DFT results

r²SCAN+rVV10 gives Sn9PtCs4 (space group P2/c, No. 13) a proportion of the equilibrium particle surface occupied by the dominant facet type of 29 %. r²SCAN+rVV10 gives Al3In4N7 (space group P3, No. 143) a bulk modulus of 171 GPa. r²SCAN+rVV10, for its lowest face gives W20Ta26BaAs4 (space group P4/mmm, No. 123) a surface energy of 0.86 J/m^2 and a work function of 2.06 eV. r²SCAN+U gives Co3CaAs8O16 (space group P-4b2, No. 117) an atomic volume of 15.1 Å^3/atom. r²SCAN gives the GaSmN (001) surface (space group P4/nmm, No. 129) a specific surface energy of 0.93 J/m^2. r²SCAN gives the Zn12CuTlS14 (431) surface (space group P1, No. 1) a specific surface energy of 0.53 J/m^2. r²SCAN predicts that KBa2HfTaO7 (space group P4/mmm) has a Wulff-shape surface energy Σγ_hkl A_hkl/ΣA_hkl of 0.63 J/m^2, a proportion of the equilibrium particle surface occupied by the dominant facet type of 59 %, a flatness of the equilibrium crystal shape of 2.7, an elongation of the Wulff shape of 1, a sphericity of the equilibrium crystal shape of 0.76 and a 5 nm particle formation energy of -3.141 eV atom⁻¹. r²SCANh predicts that Ta11TiHfBi3O36 (space group P1, No. 1) has a formation enthalpy of -2.90 eV atom⁻¹. As measured, BaZrS3 (Pnma) has a band gap of 1.83 eV (distorted perovskite, powder, diffuse reflectance and transmittance). an optimally tuned hybrid with spin-orbit coupling predicts that perovskite BaZrS3 (space group Pnma) has a theoretical band gap of 1.97 eV. In the lab, Ca2FeAlO5 (brownmillerite, Ima2) shows a density of 3.73 g/cm³. r²SCAN+U predicts that C4AF (space group P2_1/m, No. 11) has a ρ of 3.77 g/cm³ and an energy relative to the most stable decomposition products of 15 meV/atom. r²SCAN+rVV10 predicts that ordered Ge0.75Si0.25Nb2Te4 (space group P-1, No. 2) has a ρ of 6.79 g/cm³, an energy relative to the most stable decomposition products of 3 meV/atom and a cohesive energy per atom of 4.52 eV atom⁻¹. Experimentally, TiO2 (phase not stated) has a shear modulus of 112 GPa (298 K, isotropic average from single-crystal elastic constants). Experimentally, TiO2 (rutile, P42/mnm) has a Young's modulus of 290 GPa. r²SCAN+rVV10 gives bronze-phase titanium(IV) oxide a shear modulus G of 67 GPa and an E of 182 GPa. r²SCAN predicts that a neutral vacant aluminum site in AlHf3C2 (space group R-3m, No. 166) has a M_tot(with vacancy) − M_tot(pristine) of 0.00 μ_B. r²SCAN predicts that Rh4FeMn2Sb (space group Pmmn, No. 59) has a formation enthalpy of -0.42 eV atom⁻¹. In experiments on Ag (Fm-3m), the mean surface energy is 1.14 J/m² (crystal-vapor). r²SCAN+rVV10 predicts that 4H-Ag (space group P63/mmc) has an elongation of the Wulff shape of 1, a flatness of the equilibrium crystal shape of 1, a proportion of the equilibrium particle surface occupied by the dominant facet type of 42 %, a Wulff-shape surface energy Σγ_hkl A_hkl/ΣA_hkl of 1.25 J/m^2, a 5 nm particle formation energy of 0.170 eV atom⁻¹ and a sphericity of the equilibrium crystal shape of 0.95. r²SCAN predicts that ZrZnNa2Se4 (space group Cm, No. 8) has a clamped-ion permittivity ε∞ computed with the r2SCAN functional of 7.06. r²SCAN gives the zinc hexathiohypodiphosphate (001) surface (space group C2/m, No. 12) an ionization potential of 6.35 eV. r²SCAN predicts that β-magnesium molybdate has a ρ of 3.82 g/cm³, an energy relative to the most stable decomposition products of -45 meV/atom and a cohesive energy per atom of 5.60 eV atom⁻¹. r²SCANh gives Zn2Li5N3 (space group R-3m, No. 166) an atomic volume of 9.9 Å^3/atom. r²SCAN predicts that Al2Fe4WTi (space group P4/mmm, No. 123) has an atomic volume of 12.1 Å^3/atom. r²SCAN predicts that Pt4La (space group P6/mmm, No. 191) has a formation enthalpy of -0.79 eV atom⁻¹. r²SCAN+U predicts that ordered MgHf0.5Ti0.5O3 (space group Ibca, No. 73) has a formation enthalpy of -3.36 eV atom⁻¹. In experiments on Ni(OH)2 (P-3m1), the ordered moment is 2 μB (beta, brucite type, powder, for Ni, neutron diffraction). r²SCAN+U+rVV10 gives beta-nickelous hydroxide a maximum local magnetic moment of 1.72 μ_B, a μ_0M_s of 0.00 T and a magnetic energy difference ΔE = E_other − EFM (lowest-energy other order) of -1 meV per magnetic atom. r²SCAN+rVV10 gives Ca3CO (space group Pnma, No. 62) an atomic volume of 17.5 Å^3/atom. r²SCAN gives the (110) surface of FeCo2Zn (space group Fm-3m) a specific surface energy of 2.12 J/m^2. r²SCAN+rVV10 gives Na2PbO6H6 (space group R-3, No. 148) a shear modulus G of 23 GPa and an E of 57 GPa. HSE06 gives CrAlZnS4 (space group Imma, No. 74) a theoretical band gap of 2.61 eV. HISS predicts that Be2SiS2Br4 (space group Ibam, No. 72) has a theoretical bandgap energy Eg from HISS of 5.14 eV and a theoretical Eg^dir − Eg (HISS) of 0.38 eV. r²SCAN+rVV10 gives the TaBaO3 (221) surface (space group Pm-3m, No. 221) a specific surface energy of 1.59 J/m^2. r²SCAN predicts that Ru2Sc3BaGe (space group I4/mmm, No. 139) has a ρ of 6.00 g/cm³, an energy relative to the most stable decomposition products of -6 meV/atom, a cohesive energy per atom of 5.06 eV atom⁻¹ and a DOS at EF of 0.40 per eV per atom. r²SCAN predicts that Zn2AuInS4 (space group R-3m) has a net spin moment of 0.00 μB/atom. r²SCAN+rVV10 gives K2SbAsF10 (space group P1, No. 1) a shear modulus G of 9 GPa and an E of 24 GPa.